Benchmark for UMn2Si2 (I4/mmm)

Volume: calculated: r2SCAN meta-GGA 16.62 Å³/atom | measured: 15.75 Å³/atom (diffraction)